Relaxed structures from a DFT study of interstitial N in TeO2 (P41212)

They can include metastable forms and reference structures, such as a clean host or a free molecule. Learned potentials proposed many of the starting structures, and made any amorphous part.

A periodic cell (NO32Te16, charge -1), relaxed in DD-RSH-CAM with forces of up to 0.18 eV/Å left:
49
Lattice="-9.6885 0 0 0 -9.6885 0 -4.8443 -4.8443 7.7035" pbc="T T T"
Te -9.481 -4.691 0.029
Te -9.521 -9.601 0.101
Te -4.592 -9.506 0.059
O -8.122 -6.127 0.593
O -3.095 -5.997 0.595
O -7.959 -1.192 0.596
O -3.016 -1.137 0.573
O -4.075 -3.518 1.336
O -8.924 -3.609 1.426
O -4.04 -8.453 1.474
O -9.089 -8.562 1.552
Te -7.496 -7.142 2.031
Te -2.555 -7.071 2.014
Te -7.436 -2.263 2.006
Te -2.576 -2.238 1.985
O -6.193 -10.351 2.539
O -6.371 -5.647 2.527
O -10.988 -5.471 2.548
O -11.034 -10.397 2.614
O -8.599 -11.448 3.339
O -3.797 -11.418 3.276
O -8.68 -6.708 3.391
O -3.684 -6.573 3.369
Te -5.098 -4.928 3.812
Te -5.011 -9.867 3.875
Te -9.839 -9.84 3.916
Te -9.825 -5.029 3.912
O -11.38 -8.5 4.417
O -6.519 -8.48 4.402
O -6.628 -3.668 4.38
O -11.205 -3.612 4.465
O -5.54 -6.05 5.223
O -5.569 -10.929 5.276
O -10.404 -6.087 5.316
O -4.119 -3.814 5.296
O -10.304 -10.868 5.361
Te -11.913 -7.431 5.825
Te -7.016 -7.389 5.804
Te -11.861 -12.349 5.914
Te -7.047 -12.3 5.85
O -8.286 -8.981 6.348
O -13.157 -9.05 6.388
N -13.06 -4.308 6.376
O -8.299 -4.187 6.378
O -5.863 -7.914 7.148
O -10.614 -12.79 7.245
O -5.907 -12.841 7.197
O -10.757 -7.977 7.162
Te -9.436 -9.504 7.69

A periodic cell (NO32Te16, charge -2, net moment 1 μB), relaxed in DD-RSH-CAM with forces of up to 0.13 eV/Å left:
49
Lattice="-9.6885 0 0 0 -9.6885 0 -4.8443 -4.8443 7.7035" pbc="T T T"
O -2.841 -5.917 0.138
O -3.097 -1.147 0.434
O -7.977 -1.167 0.548
O -7.823 -5.887 0.661
O -9.018 -8.385 1.233
O -3.971 -3.6 1.166
O -4.192 -8.491 1.327
O -9.043 -3.579 1.381
Te -2.598 -2.264 1.83
Te -2.827 -6.877 1.869
N -4.581 -5.91 1.864
Te -7.558 -7.12 2.01
Te -7.463 -2.259 1.952
O -6.207 -10.391 2.506
O -11.106 -10.311 2.468
O -1.592 -5.339 2.467
O -9.035 -6.707 3.076
O -3.809 -11.516 3.162
O -8.657 -11.416 3.242
O -6.653 -5.92 3.342
Te -4.969 -9.892 3.788
Te -9.945 -9.814 3.811
O -3.592 -6.824 3.803
Te -4.907 -5.359 3.846
Te -9.963 -5.03 3.756
O -6.596 -3.479 4.201
O -6.389 -8.49 4.338
O -11.43 -3.646 4.359
O -11.393 -8.57 4.451
O -10.413 -10.976 5.171
O -5.484 -10.9 5.246
O -10.464 -6.058 5.194
O -5.37 -6.195 5.542
Te -7.077 -12.232 5.664
Te -6.959 -7.407 5.73
Te -11.942 -12.289 5.775
Te -11.928 -7.444 5.829
O -8.36 -8.924 6.043
O -8.405 -4.131 6.229
O -13.233 -9.015 6.336
O -13.143 -4.191 6.295
O -5.925 -12.911 6.96
O -10.784 -12.804 7.113
O -10.733 -7.981 7.123
O -6.039 -8.132 7.187
Te -9.319 -9.607 7.492
Te -14.367 -14.382 7.598
Te -9.507 -14.385 7.595
Te -14.344 -9.555 7.702

A periodic cell (NO32Te16, charge -3), relaxed in DD-RSH-CAM with forces of up to 0.14 eV/Å left:
49
Lattice="-9.6885 0 0 0 -9.6885 0 -4.8443 -4.8443 7.7035" pbc="T T T"
O -2.803 -5.962 0.148
O -2.984 -1.113 0.425
O -8.034 -1.213 0.545
O -7.85 -5.924 0.578
O -8.986 -8.434 1.223
O -3.911 -3.474 1.162
O -4.197 -8.61 1.358
O -9.046 -3.63 1.387
N -4.563 -5.963 1.837
Te -2.553 -2.222 1.855
Te -7.518 -7.07 1.995
Te -2.892 -6.921 1.95
Te -7.49 -2.285 1.954
O -6.224 -10.402 2.488
O -11.076 -10.243 2.496
O -1.577 -5.384 2.465
O -9.041 -6.739 3.045
O -8.678 -11.425 3.237
O -3.78 -11.434 3.163
O -6.763 -5.711 3.176
Te -4.946 -5.366 3.743
Te -9.948 -5.07 3.737
Te -5.008 -9.844 3.76
O -3.573 -6.805 3.836
Te -9.943 -9.789 3.874
O -6.585 -3.422 4.206
O -6.485 -8.46 4.284
O -11.425 -3.661 4.344
O -11.389 -8.574 4.505
O -10.417 -11.004 5.188
O -5.501 -10.836 5.237
O -10.434 -6.085 5.19
O -5.477 -6.195 5.406
Te -7.073 -12.204 5.676
Te -11.925 -12.329 5.781
Te -7.054 -7.458 5.754
Te -11.944 -7.419 5.879
O -8.305 -8.951 6.149
O -13.253 -9.01 6.321
O -13.137 -4.229 6.276
O -8.351 -4.12 6.253
O -5.878 -12.854 6.949
O -10.762 -12.88 7.099
O -5.996 -8.083 7.17
O -10.817 -7.92 7.205
Te -14.377 -14.379 7.581
Te -9.453 -14.449 7.586
Te -9.245 -9.702 7.701
Te -14.362 -9.568 7.675

A periodic cell (NO32Te16, net moment 1 μB), relaxed in HSE06 with forces of up to 0.30 eV/Å left:
49
Lattice="-9.6885 0 0 0 -9.6885 0 -4.8443 -4.8443 7.7035" pbc="T T T"
Te -4.681 -9.5 0
Te -4.654 -4.708 0.007
Te -9.658 -9.564 0.091
O -8.067 -6.103 0.498
O -3.093 -6.021 0.535
O -8.026 -1.173 0.524
O -3.162 -1.179 0.543
O -4.096 -8.446 1.43
O -8.985 -3.617 1.421
O -4.133 -3.615 1.444
O -9.119 -8.487 1.507
Te -7.439 -2.271 1.93
Te -7.469 -7.118 1.951
Te -2.588 -7.101 1.973
Te -2.609 -2.275 1.966
O -6.146 -10.353 2.45
O -6.229 -5.548 2.391
O -10.976 -10.362 2.503
O -11.082 -5.453 2.561
O -8.561 -11.416 3.324
O -8.613 -6.598 3.334
O -3.815 -6.633 3.312
O -3.737 -11.428 3.354
Te -9.784 -9.774 3.818
Te -5.051 -5.031 3.781
Te -5.034 -9.824 3.859
Te -9.863 -4.957 3.887
O -6.6 -3.613 4.341
O -11.373 -8.499 4.358
O -6.619 -8.516 4.362
O -11.251 -3.434 4.392
O -5.689 -6.067 5.193
O -5.555 -10.91 5.289
O -10.209 -10.8 5.337
O -10.377 -6.044 5.318
O -13.009 -5.009 5.502
Te -7.118 -12.252 5.784
Te -11.803 -12.03 5.806
Te -11.916 -7.451 5.806
Te -7.142 -7.411 5.788
O -13.227 -9.042 6.325
O -8.342 -9.021 6.347
O -8.373 -4.169 6.309
N -13.157 -4.08 6.347
O -5.944 -7.906 7.15
O -5.98 -12.794 7.184
O -10.717 -12.661 7.213
O -10.783 -7.974 7.2
Te -14.414 -9.524 7.69
